Computed values

We ran DFT-HSE06 on SnSiSe4 in C2, monoclinic and found that its theoretical energy gap is 1.88 eV.

When AuCu2I3 in P3m1, trigonal (+2.4% uniaxial deformation along [11-20]) is calculated with GLLB-SC, the theoretical energy gap is 1.39 eV.

When an isolated sheet of BiSb3Se4Te2 (biaxial strain ε_∥ = -0.8%) is calculated with HSE06@PBE, the theoretical energy gap is 1.33 eV.

When PdNiGe in P4/nmm, tetragonal (biaxially strained by +1.5% in the (001) plane) is calculated with DFT-PBE, the theoretical energy gap is 0.00 eV.

We ran DFT-PBE on Ta3WSi2 in C2 (+1.2% shear strain between [001] and [010]) and found that its theoretical energy gap is 0.00 eV.

When zinc-blende InAs in F-43m (+2.25% biaxial strain in the (110) plane) is calculated with DFT-PBE, the theoretical energy gap is 0.00 eV. In experiments on unstrained InAs (sphalerite, F-43m), the band gap is 0.36 eV (at Γ).

We ran DFT (LDA) on LaSc2BO6 in R32, rhombohedral and found that its theoretical energy gap is 3.30 eV.

We ran HSE06@PBE on Al3InN4 in P63mc, hexagonal (biaxially strained by +2% in the (0001) plane) and found that its theoretical energy gap is 3.68 eV.

When GaAs is calculated with GW (G0W0 from PBE), the theoretical energy gap is 1.22 eV. Experimentally, it has a band gap of 1.4 eV (300 K).

We ran GW (G0W0 from PBE) on Cd2SSe in P3m1, trigonal and found that its theoretical energy gap is 1.36 eV.

We ran PBE0@PBE on MgCdHf2O6 in R3 and found that its theoretical energy gap is 6.02 eV.

When AlPb2NbO6 in I4mm (Amm2 order with 100% unlike pairs) is calculated with DFT-HSE06, the theoretical energy gap is 3.65 eV.

We ran PBE0@PBE on MgZnO2 in Ima2, orthorhombic and found that its theoretical energy gap is 4.33 eV. As measured, MgZnO2 (alloy, P63mc) has a band gap of 4.5 eV (film).

We ran HSE06@PBE on α-quartz SiO2 in P3221, trigonal and found that its theoretical energy gap is 7.87 eV. When SiO2 (P3221) is measured, the band gap is 9.0 eV (quartz, approximate).

When ScCdInC2 in P-4m2, tetragonal (cell parameters taken from ScZnInC2) is calculated with DFT-PBEsol, the theoretical energy gap is 0.47 eV.

We ran DFT-PBEsol on ZnO in P42/mnm (-1% uniaxial strain along [001]) and found that its theoretical energy gap is 0.62 eV. Experiment gives unstrained ZnO (P63mc) a band gap of 3.35 eV (300 K).